First-principles data

## CoPtPdNi [Pm]
EAM (force field) results
lowest optical phonon at the zone centre (negative if imaginary): 76.05 cm⁻¹

## L10 NiZn
LDA results
density of states within about 0.2 eV of the Fermi level: 0.295 states/eV per atom

## AuAg3 [R-3m]
PBEsol results
volume: 16.7 Å³ per atom

## Ca3PSb [P3m1], under 2 GPa
PBEsol results
volume: 27.7 Å³ per atom

## Ti2VPt [Fm-3m]
r2SCAN results
energy of formation: -0.60 eV per atom

## YTaO4 [P-4m2]
PW91 results
volume: 11.7 Å³ per atom
lab value: YTaO4 (P2/c): volume = 12.25 Å³/atom (diffraction)

## CuPt-ordered In0.5Ga0.5Sb, +2.4% biaxial (0001) strain at constant perpendicular cell length
TPSS results
energy relative to the unstrained cell: 10.55 meV/atom
mean in-plane stress, positive in tension: 2.135 GPa

## B4 magnesium monoxide
r2SCAN results
energy of formation: -2.86 eV per atom
lab value: MgO (fcc, Fm-3m): formation enthalpy = -143.84 kcal/mol (298 K)

## rh-diindium trioxide
PBEsol results
calculated band gap: 1.11 eV
lab value: optical gap = 3.7 eV (corundum (α))

## Mo (molybdenum) [Im-3m]
LDA results
bulk modulus: 291 GPa
lab value: bulk modulus = 273 GPa (bcc, powder, 300 K, synchrotron XRD in diamond anvil cell)

## MoSe2, sheet, -0.5% uniaxial strain along a shortest lattice vector
PBEsol results
remark: without LO-TO splitting
top optical phonon: 356 cm⁻¹

## SnSeS [P1], (001)-plane biaxial strain: +1%
HSEsol results
calculated band gap: 1.27 eV
lab value: SnSeS (alloy, P-3m1): band gap = 1.59 eV (nanostructure, diffuse reflectance)

## In3Ga2AlP6 [P3m1]
PET-MAD-S 1.6 (machine-learned potential) results
shear modulus (Hill average): 38.42 GPa
Young's modulus (Hill average): 97.92 GPa
elastic constant C11: 125.6 GPa
elastic constant C12: 51.12 GPa
elastic constant C13: 34.77 GPa
elastic constant C33: 158.9 GPa

## CoCl2, sheet, +2.4% biaxial strain in its plane
PBE results
ionization potential: 6.43 eV

## Cs2SiCl2F4 [I4/mmm], (110)-plane biaxial strain: +0.5%
r2SCAN results
hole mass (harmonic mean over directions): 2.202 m_e
energy relative to the unstrained cell: -0.078 meV/atom
mean in-plane stress, positive in tension: 0.101 GPa

## Ni5CuSe6 [R-3]
MACE-MPA-0 (machine-learned potential) results
lowest optical phonon at the zone centre (negative if imaginary): 59.10 cm⁻¹